Calculated properties

Within GGA-PBEsol, eta-AuSn₄ (Ccce) (-0.8% uniaxial strain along [001]) (remark: without LO-TO splitting) is found to have a highest zone-center phonon of 141 cm⁻¹.
Ti3Zn2Al (Cmmm) was studied in GGA-PBEsol (remark: without LO-TO splitting), where its highest zone-center phonon equals 339 cm⁻¹.
Within r²SCAN, trigonal ordered In₀.₂₅Ga₀.₇₅P (P3m1) (remark: without LO-TO splitting) is found to have a highest zone-center phonon of 384 cm⁻¹.
monoclinic Mg₃Zn₃HfO₈ (C2/m) was studied in r²SCAN (remark: without LO-TO splitting), where its highest zone-center phonon equals 676 cm⁻¹.
AuCu2PS4 (I-42m) was studied in PET-OMAD-S+D3(BJ) (machine-learned potential) (remark: without LO-TO splitting), where its highest zone-center phonon equals 485 cm⁻¹.
Within r²SCAN, rhombohedral BaMg₂As₂O₈ (R3̄) (at 4.5 GPa) (remark: without LO-TO splitting) is found to have a highest zone-center phonon of 923 cm⁻¹.
TaVGa (Imma) (+1% biaxial strain in the (100) plane) was studied in GGA-PBEsol (remark: without LO-TO splitting), where its highest zone-center phonon equals 396 cm⁻¹.
Within GGA-PBEsol, monoclinic MgBe₂SeS₂ (Cc) (+2.4% uniaxial strain along [001]) (remark: without LO-TO splitting) is found to have a highest zone-center phonon of 556 cm⁻¹.
chalcopyrite AgAlSe₂ (at 2 GPa) was studied in r²SCAN (remark: without LO-TO splitting), where its highest zone-center phonon equals 373 cm⁻¹.
orthorhombic CoNi₃Cu₂Sn₂ (Fmmm) (at 1.5 GPa) was studied in SevenNet-0 (machine-learned potential) (remark: without LO-TO splitting), where its highest zone-center phonon equals 252 cm⁻¹.
orthorhombic Pt₅ZnAl₂ (Cmmm) was studied in SevenNet-l3i5 (machine-learned potential) (remark: without LO-TO splitting), where its highest zone-center phonon equals 249 cm⁻¹.
Within PET-OMat-S (machine-learned potential), orthorhombic V₇Al (Cmmm) (remark: without LO-TO splitting) is found to have a highest zone-center phonon of 385 cm⁻¹.
Within r²SCAN, orthorhombic ordered Hg₀.₂₅Cd₀.₇₅O (Pmmm) (+3% uniaxial strain along [010]) (remark: without LO-TO splitting) is found to have a highest zone-center phonon of 420 cm⁻¹.
Within HSE, monoclinic KAgZn₃O₄ (Cm) (remark: without LO-TO splitting) is found to have a highest zone-center phonon of 603 cm⁻¹.
Pt3Pd (I4/mmm) (+3% biaxial strain in the (001) plane) was studied in PET-OMAD-S (machine-learned potential) (remark: without LO-TO splitting), where its highest zone-center phonon equals 208 cm⁻¹.
In experiments on unstrained YVO4 (I41/a), the highest zone-centre phonon is 829.4 cm⁻¹ (Raman scattering). Within GGA-PBEsol, scheelite-type YVO₄ (+2% uniaxial strain along [001], other dimensions held) (remark: without LO-TO splitting) is found to have a highest zone-center phonon of 824 cm⁻¹.
orthorhombic AuBiOS (Cmme) was studied in GGA-PBEsol (remark: without LO-TO splitting), where its highest zone-center phonon equals 418 cm⁻¹.
orthorhombic K₃AuO₂ (Ibam) was studied in HSE (remark: without LO-TO splitting), where its highest zone-center phonon equals 503 cm⁻¹.
orthorhombic SrAl₂O₄ (Pnma) was studied in GGA-PBEsol (remark: without LO-TO splitting), where its highest zone-center phonon equals 749 cm⁻¹.
Within PET-OMAD-S (machine-learned potential), tetragonal ZrTiPt₂Si₂ (P4̄m2) (-1.5% biaxial strain in the (001) plane) (remark: without LO-TO splitting) is found to have a highest zone-center phonon of 351 cm⁻¹.
Within PET-OMat-S+D3(BJ) (machine-learned potential), AgHg2InTe4 (I-42m) (remark: without LO-TO splitting) is found to have a highest zone-center phonon of 162 cm⁻¹.
tetragonal Cs₂TlVSe₄ (I4̄2m) was studied in HSE (remark: without LO-TO splitting), where its highest zone-center phonon equals 387 cm⁻¹.
LaNiO2 (P4/mmm) (-0.8% biaxial strain in the (001) plane) was studied in HSEsol (remark: doubtful; without LO-TO splitting), where its highest zone-center phonon equals 599 cm⁻¹.
Within GFN1-xTB (tight binding), Ga4BAs5 (I-4m2) (remark: without LO-TO splitting) is found to have a highest zone-center phonon of 512 cm⁻¹.
trigonal PtTiNb₂S₈ (P3m1) was studied in rVV10 (remark: without LO-TO splitting), where its highest zone-center phonon equals 374 cm⁻¹.
tetragonal CsAgTe (P4/nmm) was studied in PET-OMAD-S (machine-learned potential) (remark: without LO-TO splitting), where its highest zone-center phonon equals 114 cm⁻¹.
trigonal Sn₆SiC (P3m1) was studied in optB88-vdW (remark: without LO-TO splitting), where its highest zone-center phonon equals 487 cm⁻¹.
tetragonal La₈AgAuAl₂ (I4/mmm) (+3% shear strain between [100] and [001]) was studied in r²SCAN (remark: without LO-TO splitting), where its highest zone-center phonon equals 220 cm⁻¹.
When unstrained GaSe (hexagonal layered (beta), P63/mmc) is measured, the highest zone-centre phonon is 306.4 cm⁻¹ (single crystal, Raman scattering). β-GaSe (P6₃/mmc) (-0.75% uniaxial strain along [1-100]) was studied in HSE06+D3 (remark: without LO-TO splitting), where its highest zone-center phonon equals 312 cm⁻¹.
Experiment gives CdS (F-43m) a highest zone-centre phonon of 246 cm⁻¹ (film, 4.1 nm, 100 K, in situ resonant Raman). greenockite (CdS) (+1% uniaxial strain along [0001]) was studied in GGA-PBEsol (remark: without LO-TO splitting), where its highest zone-center phonon equals 293 cm⁻¹.
trigonal BaRhPO₆ (P312) was studied in SevenNet-0+D3(BJ) (machine-learned potential) (remark: without LO-TO splitting), where its highest zone-center phonon equals 700 cm⁻¹.
orthorhombic Pt₅Al₃ (Cmmm) was studied in PET-OMAD-S (machine-learned potential) (remark: without LO-TO splitting), where its highest zone-center phonon equals 366 cm⁻¹.